Simulation summary

Crystal & Symmetry & lab value & Functional & Remark & Compression modulus [GPa] \\
\hline
Ni & Fm-3m & bulk modulus = 186 GPa (isothermal) & EAM (force field) & - & 180 \\
La2PbHfO6 & R-3 & - & SevenNet-0 (machine-learned potential) & - & 83 \\
ZnIn$_{2}$S$_{4}$ & I$\bar{4}$, no. 82 & - & PET-OMAD-S (machine-learned potential) & - & 35 \\
Ga$_{2}$AlSb$_{3}$ & C222$_{1}$, no. 20 & - & r2SCAN & - & 54 \\
Cu2CdO4 & I41/a & - & SevenNet-0 (machine-learned potential) & - & 131 \\
Hf$_{2}$TiCN$_{2}$ & P3m1, no. 156 & - & PET-OMAD-S (machine-learned potential) & - & 243 \\
Co$_{3}$PdGeSi$_{3}$ & R3, no. 146 & - & MACE-MPA-0 (machine-learned potential) & - & 198 \\
SnHgSTe & Pmm2, no. 25 & - & PET-OMAD-S (machine-learned potential) & - & 32 \\
NiPtAl$_{5}$ & R3m, no. 160 & - & PET-OMat-S (machine-learned potential) & - & 108 \\
In$_{2}$GaAsSb$_{2}$ & Pm, no. 6 & - & PET-MAD-S 1.6 (machine-learned potential) & - & 48 \\
ordered Hg$_{0.5}$Zn$_{0.5}$Se$_{0.5}$Te$_{0.5}$ & R3m, no. 160 & - & LDA & - & 53 \\
rock salt InN & Fm$\bar{3}$m, no. 225 & bulk modulus = 170 GPa (rocksalt) & WC & - & 174 \\
MoReP$_{2}$ & P$\bar{3}$m1, no. 164 & - & PBE & - & 233 \\
PdCd$_{2}$ & I4/mcm, no. 140 & - & PBEsol & - & 69 \\
MgCdPI & P3m1, no. 156 & - & PET-OMAD-S+D3(BJ) (machine-learned potential) & - & 31 \\
MgTiAgTl & F$\bar{4}$3m, no. 216 & - & PBE & - & 76 \\
galena (PbS) & Fm-3m & bulk modulus = 59.3 GPa (galena) & RPBE & - & 48 \\
ZnO & F$\bar{4}$3m, no. 216 & ZnO (wurtzite, P63mc): bulk modulus = 139 GPa (low-temperature limit) & PBEsol+D3 & - & 145 \\
Hf$_{3}$Si$_{3}$N$_{8}$ & P$\bar{6}$, no. 174 & - & MACE-MPA-0 (machine-learned potential) & - & 140 \\
Heusler TiCo$_{2}$Mn & - & - & r2SCAN & doubtful & 165 \\
TiCoNiSi$_{6}$ & P3m1, no. 156 & - & SevenNet-0 (machine-learned potential) & - & 156 \\
LiAg3Cl4 & C2/m & - & PBE & - & 39 \\
VNiSi & F-43m & - & PBEsol & - & 185 \\
YSc$_{4}$In$_{3}$N$_{8}$ & Pm, no. 6 & - & MACE-MPA-0 (machine-learned potential) & - & 169 \\
Cd$_{6}$S$_{2}$SeTe$_{3}$ & Cm, no. 8 & - & PET-MAD-S 1.6 (machine-learned potential) & - & 45 \\
CGeSi$_{14}$ & P$\bar{4}$m2, no. 115 & - & GFN1-xTB (tight binding) & - & 93 \\
Rh$_{5}$Ni$_{3}$ & Cmm2, no. 35 & - & PET-OMat-S (machine-learned potential) & - & 219 \\
Ta$_{2}$TiNbO$_{8}$ & Imm2, no. 44 & - & PET-OMat-S (machine-learned potential) & - & 220 \\
NaCl-type SnSe & - & SnSe (alpha-SnSe, GeS type, orthorhombic Pnma): bulk modulus = 31.1 GPa (synchrotron powder XRD in DAC) & SevenNet-l3i5 (machine-learned potential) & - & 48 \\
ZrTaInC & P-6m2 & - & PET-OMat-S (machine-learned potential) & - & 136 \\
Ag$_{5}$Ti$_{2}$F$_{13}$ & C2/m, no. 12 & - & PET-MAD-S 1.6 (machine-learned potential) & - & 62 \\
ordered In$_{0.5}$Al$_{0.5}$N & P3m1, no. 156 & - & PET-OMat-S (machine-learned potential) & - & 148 \\